[hybrid DFT (HSE06)] orthorhombic CaO4SrTi in Pbcm: calculated smallest direct band-gap energy Eg,dir = 3.59 eV, calculated electronic band gap Eg with SOC included = 3.59 eV
[hybrid DFT (HSE06)] monoclinic As2O10Ti2Zn in P21/c: calculated smallest direct band-gap energy Eg,dir = 4.95 eV
[hybrid DFT (HSE06)] orthorhombic As4Ba4O3Zn5 in C2221: calculated smallest direct band-gap energy Eg,dir = 0.93 eV
[hybrid DFT (HSE06)] orthorhombic Bi3S6Sb in Pmc21: calculated smallest direct band-gap energy Eg,dir = 1.88 eV
[hybrid DFT (HSE06)] BaVF7 in Pa-3: calculated smallest direct band-gap energy Eg,dir = 4.55 eV
[hybrid DFT (HSE06)] beta-Bi2O3: calculated smallest direct band-gap energy Eg,dir = 2.86 eV, calculated electronic band gap Eg with SOC included = 2.64 eV, crystallographic density Dx = 8.73 g/cm^3, energy relative to competing phases = 12 meV atom⁻¹ [experiment: band gap = 2.58 eV (β, tetragonal), band gap = 2.58 eV (β, indirect), density = 9.14 g/cm³ (β, tetragonal)]
[hybrid DFT (HSE06)] hexagonal O3W in P63cm: calculated smallest direct band-gap energy Eg,dir = 3.49 eV, crystallographic density Dx = 6.41 g/cm^3, energy relative to competing phases = 9 meV atom⁻¹ [experiment: O3W (P21/c): smallest direct gap = 3.5 eV (direct optical gap, photoelectrochemical), density = 7.16 g/cm³]
[hybrid DFT (HSE06)] orthorhombic LiNdO6Ti2 in Pmc21 (remark: 4f levels left out): calculated smallest direct band-gap energy Eg,dir = 4.82 eV, calculated electronic band gap Eg with SOC included = 4.72 eV
[hybrid DFT (HSE06)] orthorhombic BiLiMoO6Sr in Pna21: calculated smallest direct band-gap energy Eg,dir = 4.13 eV, calculated electronic band gap Eg with SOC included = 3.96 eV
[hybrid DFT (HSE06)] monoclinic Bi4STe5 in Cm: calculated smallest direct band-gap energy Eg,dir = 0.67 eV, calculated electronic band gap Eg with SOC included = 0.00 eV
[r2SCAN+U+rVV10] monoclinic Br6CuTl3 in P21/c: calculated smallest direct band-gap energy Eg,dir = 0.31 eV
[hybrid DFT (HSE06)] CaHfN2 in P4/nmm: calculated smallest direct band-gap energy Eg,dir = 2.85 eV
[hybrid DFT (HSE06)] Mg3IrO6 in Ia-3: calculated smallest direct band-gap energy Eg,dir = 1.94 eV
[hybrid DFT (HSE06)] AgAuTeS3 in P21/m: calculated smallest direct band-gap energy Eg,dir = 1.36 eV, calculated electronic band gap Eg with SOC included = 0.52 eV
[hybrid DFT (HSE06)] orthorhombic MoO3 in P212121: calculated smallest direct band-gap energy Eg,dir = 3.12 eV [experiment: MoO3 (orthorhombic alpha-MoO3, Pnma): smallest direct gap = 3.2 eV (nanostructure, diffuse reflectance spectroscopy)]
[hybrid DFT (HSE06)] tetragonal BaCuF3SSr in P4/nmm: calculated smallest direct band-gap energy Eg,dir = 2.96 eV, calculated electronic band gap Eg with SOC included = 2.96 eV